Computed values

At the r²SCAN level, AuSn4 (I41/a) shows a formation energy of 0.07 eV/atom. When AuSn4 (Aea2) is measured, the formation enthalpy is -39.5 kJ/mol (by solution calorimetry).
According to TPSS, Mo2RhPt (Cmmm) (remark: doubtful: it includes the strain energy of another functional's geometry) has a formation energy of -0.24 eV/atom.
According to HSE06, CsZnBiBr6 (P-31c) has a formation energy of -1.18 eV/atom.
At the HSE06 level, GaBiO4 (Cmmm) (remark: doubtful: it includes the strain energy of another functional's geometry) shows a formation energy of -1.21 eV/atom.
According to mBEEF, C50H48N6O2 (P-1) (remark: doubtful: it includes the strain energy of another functional's geometry) has a formation energy of -0.06 eV/atom.
According to r²SCAN+SOC, TaAsS (Immm) (remark: doubtful: it includes the strain energy of another functional's geometry) has a formation energy of -0.73 eV/atom.
At the WC level, In4AlP3As2 (I-4m2) (remark: doubtful: it includes the strain energy of another functional's geometry) shows a formation energy of -0.24 eV/atom.
According to PET-OMat-S (machine-learned potential), Ru6Al4CuNi (P3m1) has a formation energy of -0.05 eV/atom.
At the PBEsol+D3 level, Hg3S2Se (P-4m2) (44% unlike-species pairs, P-4m2 ordering) (remark: doubtful: it includes the strain energy of another functional's geometry) shows a formation energy of -0.26 eV/atom.
According to PBEsol, Ti3GaN2 (P63/mmc) has a formation energy of -1.53 eV/atom.
According to BEEF-vdW, Sr3Mg2Li2As4 (P-3m1) has a formation energy of -1.01 eV/atom.
At the BEEF-vdW level, Sr2CaMgCu4P4 (C2/m) (remark: doubtful: it includes the strain energy of another functional's geometry) shows a formation energy of -0.72 eV/atom.
According to r²SCAN, Ca10N4SeS3 (P1) has a formation energy of -1.55 eV/atom.
According to vdW-DF-C09, RbLiH2Br2Cl2 (P1) (remark: doubtful: it includes the strain energy of another functional's geometry) has a formation energy of -1.43 eV/atom.
According to r²SCAN+D3(BJ), Ca2Al2Se5 (P-3m1) has a formation energy of -1.53 eV/atom.
According to vdW-DF3-opt2, Rb2GeBr2I2 (I4/mmm) (remark: doubtful: it includes the strain energy of another functional's geometry) has a formation energy of -1.42 eV/atom.
According to r²SCAN+D3(BJ), C7H7NO3Te (P-1) has a formation energy of -0.12 eV/atom.
According to LDA, Pt3Ag5 (Cmmm) (remark: doubtful: it includes the strain energy of another functional's geometry) has a formation energy of 0.07 eV/atom.
At the MS1 level, Sc3Ni2Hg (P4/mmm) shows a formation energy of -0.53 eV/atom.
According to vdW-DF3-opt1, MgZnSeTe (R3m) has a formation energy of -0.71 eV/atom.
According to PBEsol, Ta2AgCo3Ni2 (Cmmm) has a formation energy of -0.15 eV/atom.
According to r²SCAN, Y5Ga4 (C2/m) has a formation energy of -0.69 eV/atom.
According to r²SCAN, CdMnSi (P4/nmm) (remark: not the ground state) has a formation energy of -0.01 eV/atom.
At the r²SCAN+rVV10 level, Ni3AgCu2Sn2 (R3m) (remark: doubtful: it includes the strain energy of another functional's geometry) shows a formation energy of 0.02 eV/atom.
At the r²SCAN+D3(BJ) level, SnHg2Zn2S5 (C2221) (remark: doubtful: it includes the strain energy of another functional's geometry) shows a formation energy of -0.48 eV/atom.
According to r²SCAN, SiGeO4 (P21/c) has a formation energy of -2.37 eV/atom.
According to r²SCAN, Ba3Sr3Pb2SiGe3 (C2) has a formation energy of -0.67 eV/atom.
At the r²SCAN-L level, Hg5ZnSTe5 (P3m1) shows a formation energy of -0.17 eV/atom.
At the LDA level, Nb2W3TiC6 (P4mm) (remark: doubtful: it includes the strain energy of another functional's geometry) shows a formation energy of -0.33 eV/atom.
According to LDA, Sc2MnAuC (P4/mmm) (remark: not the ground state; doubtful) has a formation energy of -0.58 eV/atom.
At the PBEsol level, BeSrCaFeO6 (F-43m) shows a formation energy of -1.41 eV/atom.
According to PBEsol, FeNbO3 (R-3) has a formation energy of -1.96 eV/atom.